Calculated properties

When CO2 (Pbcn) (at 8 GPa) is calculated with DFT-LDA, the volume is 9 Å³ per atom. In the lab, CO2 (Pa-3) at ambient pressure shows a volume of 14.82 Å³/atom (150 K, diffraction).

We ran r2SCAN+rVV10 on SnMoSSe3 (Pm) and found that its volume is 23 Å³ per atom.

When antifluorite rubidium oxide (Fm-3m) is calculated with MACE-MPA-0 (machine-learned potential), the volume is 26 Å³ per atom. Experimentally, it has a volume of 25.52 Å³/atom (diffraction).

We ran DFT-LDA on V (Im-3m) (+0.75% uniaxial strain along [111]) and found that its volume is 13 Å³ per atom. When unstrained V (Im-3m) is measured, the volume is 13.88 Å³/atom (diffraction).

When Co2Pt3Ni2 (R3m) is calculated with DFT (PBEsol), the volume is 13 Å³ per atom.

When double perovskite Ca2CoTeO6 (ferromagnetic (001) planes stacked antiferromagnetically) is calculated with r2SCAN meta-GGA, the volume is 12 Å³ per atom.

When CaMgO4 (P2_1/c) is calculated with r2SCAN meta-GGA, the volume is 11 Å³ per atom.

When ordered In2.5Ga0.5Te4 (I-4) is calculated with DFT (PBEsol), the volume is 32 Å³ per atom.

We ran r2SCAN meta-GGA on PdO2F (C2221) (-1.5% biaxial strain in the (010) plane) and found that its volume is 11 Å³ per atom.

When Ga7P6Sb (R3m) is calculated with r2SCAN meta-GGA, the volume is 21 Å³ per atom.

We ran TPSSh on KAg2TlSe2 (P-3m1) and found that its volume is 27 Å³ per atom.

When thortveitite-type indium disilicate (-0.8% axial strain in the [001] direction) is calculated with HSE06 hybrid DFT, the volume is 12 Å³ per atom. Experiment gives unstrained In2Si2O7 (C2/m) a volume of 11.89 Å³/atom (300 K, diffraction).

We ran r2SCAN meta-GGA on MnHg3Se4 (P-43m) (ferromagnetic (001) planes stacked antiferromagnetically) and found that its volume is 28 Å³ per atom.

We ran r2SCAN meta-GGA on Mg2SnCdSe4 (C2/m) (-1.5% biaxial strain in the (010) plane) and found that its volume is 22 Å³ per atom.

We ran r2SCAN meta-GGA on FeRuCu2O8 (I-4) and found that its volume is 12 Å³ per atom.

We ran PET-OMat-S (machine-learned potential) on AuAl2S3I (Cm) and found that its volume is 25 Å³ per atom.

When boron monosulfide (Fmm2) is calculated with PET-MAD-S 1.6+D3(BJ) (machine-learned potential), the volume is 14 Å³ per atom.

When Pb2CdS3 (I4/mmm) is calculated with r2SCAN meta-GGA, the volume is 25 Å³ per atom.

When Mn2RuInN (P4/mmm) is calculated with SevenNet-l3i5 (machine-learned potential), the volume is 13 Å³ per atom.

When C4Br2F6Te (C2/c) is calculated with PET-MAD-S 1.6+D3(BJ) (machine-learned potential), the volume is 18 Å³ per atom.

We ran DFT (PBEsol) on B7N3P3As (Imm2) and found that its volume is 9 Å³ per atom.

We ran DFT (PBEsol) on Pb3SnS4 (Pmma) and found that its volume is 25 Å³ per atom.

We ran r2SCAN meta-GGA on VGeO4 (I4_1md) and found that its volume is 10 Å³ per atom.

When C18H16O4S2 (P2_1/c) is calculated with DFT-LDA, the volume is 9 Å³ per atom. Experimentally, it has a volume of 10.39 Å³/atom (293 K, diffraction).

When BaCu4Se3 (Cmcm) ((100) in-plane biaxial strain of +1.5%) is calculated with r2SCAN meta-GGA, the volume is 20 Å³ per atom.

When Pt8Zr (I4/mmm) is calculated with HISS, the volume is 15 Å³ per atom.

When Cr2SSe2 (R-3m) is calculated with rev-vdW-DF2, the volume is 19 Å³ per atom.

When ZnSn2O3 (P4mm) is calculated with r2SCAN+D3(BJ), the volume is 17 Å³ per atom.

When CrCo5 (P4/mmm) is calculated with DFT (PBEsol), the volume is 10 Å³ per atom.

When LaAu2Li2 (I4/mmm) ((001) in-plane biaxial strain of -1.6%) is calculated with TM, the volume is 20 Å³ per atom.

We ran r2SCAN+D3(BJ) on thiourea (P2_1/c) and found that its volume is 11 Å³ per atom. Experimentally, it has a volume of 11.88 Å³/atom (diffraction).

We ran PET-MAD-S 1.6 (machine-learned potential) on Ca3In2O6 (I4/mmm) (under 6 GPa) and found that its volume is 14 Å³ per atom.